Calculated properties

Within PBEsol, trigonal SnSi5C6 (P3m1, trigonal) (under biaxial strain of +1.5% in the (10-10) plane) is found to have a calculated smallest direct gap of 2.296 eV. Within AM05, tetragonal ordered SrHf0.5Zr0.5O3 (P4/mbm, tetragonal) (+2.4% equibiaxial strain in (001), other strain components zero) is found to have a calculated smallest direct gap of 3.573 eV. tetragonal Ba3Si2 (P43212, tetragonal) was studied in PBE+D3(BJ), where its calculated smallest direct gap equals 0.463 eV. Na2TaNbO6 (P4/mmm) was studied in PBEsol, where its calculated smallest direct gap equals 2.001 eV. Ge5Si9 (R3m) was studied in PBE, where its calculated smallest direct gap equals 0.817 eV. tetragonal TaAlPb2O6 (P4/mmm, tetragonal) (under biaxial strain of -1% in the (001) plane) was studied in HSE06@PBE, where its calculated smallest direct gap equals 3.083 eV. Within PBE0@PBE, zinc-blende GaP (F-43m) (+2% uniaxial strain along [110], other dimensions held) is found to have a calculated smallest direct gap of 3.194 eV. As measured, unstrained GaP (F-43m) has a smallest direct gap of 2.78 eV (E0 end point of the alloy series). rhombohedral SnSb2O6 (R3, rhombohedral) (+1% strain applied along the [11-20] axis) was studied in HSE06@PBE, where its calculated smallest direct gap equals 3.085 eV.